{"compound": "SiO2", "space_group": "Cc", "method": "PBE", "formation energy [eV per atom]": -2.8, "experiment": "formation enthalpy -907.4 kJ/mol (298.15 K, assessed thermochemical data)"}
{"compound": "Ni6GaSn", "space_group": "P-6m2", "system": "neutral Ni vacancy (site 1 of 2), 24-atom cell, from the pure elements", "method": "MACE-MPA-0 (machine-learned potential)", "formation energy [eV]": 0.9}
{"compound": "GaAlO3", "space_group": "R3m", "system": "sheet, 3 layers", "method": "LDA+SOC", "remark": "doubtful", "work function [eV]": 8.7}
{"compound": "MoSSe₃Ta", "space_group": "P3m1", "system": "neutral V_Mo, supercell size: 24 atoms", "method": "optB88-vdW", "density of states within about 0.4 eV of the Fermi level [states/eV per atom]": 0.678}
{"compound": "HfI₂N₂Zr", "space_group": "R3m", "system": "neutral Cuᵢ, supercell size: 24 atoms", "method": "r2SCAN", "remark": "doubtful: the moment doesn't fit the electron count, so bands are partly filled on this k-mesh", "calculated widest gap near the Fermi level [eV]": 0.770, "calculated gap between filled and empty levels [eV]": 0.000}
{"compound": "WMo3", "space_group": "Immm", "system": "(010) surface, 6.7 Å film", "method": "PBEsol", "density of states within about 0.2 eV of the Fermi level [states/eV per atom]": 0.976}
{"compound": "GeO₂(100) surface", "space_group": "P4₃2₁2", "system": "10.0 Å thick layer", "method": "PBEsol", "calculated band gap [eV]": 3.1, "experiment": "bulk GeO2 (amorphous): optical gap 5.63 eV"}
{"compound": "MoSe₆Te₂W₃", "space_group": "P3m1", "system": "Cl_Te (site 2 of 2), 1 of 8 replaced", "method": "r2SCAN+rVV10", "remark": "doubtful: it includes the strain energy of another functional's geometry", "substitution energy [eV]": -0.2}
{"compound": "Ir₂MgSi(110) surface", "space_group": "Fm3̄m", "system": "8.4 Å thick layer", "method": "SevenNet-l3i5 (machine-learned potential)", "surface energy [J/m²]": 1.1}
{"compound": "Fe₂NiPdPt₂", "space_group": "P1", "method": "PBE", "calculated band gap [eV]": 0.0}
{"compound": "CoFeTi₂", "space_group": "P4/mmm", "method": "EAM (force field)", "volume [Å³ per atom]": 14}
{"compound": "NbAl5", "space_group": "P6322", "system": "(10-10) surface, 8.7 Å film", "method": "r2SCAN", "surface energy [J/m²]": 1.8}
{"compound": "alpha-O₅V₂", "system": "nanosheet, number of layers: 2", "method": "HSEsol", "calculated smallest direct gap [eV]": 3.633, "experiment": "bulk O5V2 (Pmmn): smallest direct gap 2.3 eV (powder, diffuse reflectance)"}
{"compound": "ordered W₀.₅Mo₀.₅Se₂", "space_group": "P6̄m2", "system": "Cl_Se (next to 3 Mo), 25% Cl-doped", "method": "PBE+D3(BJ)", "lattice constant a [Å]": 3.239, "lattice constant c [Å]": 12.94, "mean distance from the doped site to its 3 nearest neighbours [Å]": 2.574, "change in volume per atom [%]": -0.751}
{"compound": "ordered Si₁.₅Ge₁.₅N₄", "space_group": "C2", "method": "PBE", "remark": "doubtful", "hole mass (harmonic mean over directions) [m_e]": 1.429}
{"compound": "ordered Sc₀.₆Al₀.₄N", "space_group": "Immm", "method": "MACE-MPA-0 (machine-learned potential)", "shear modulus (Hill average) [GPa]": 143.3, "Young's modulus (Hill average) [GPa]": 352.8}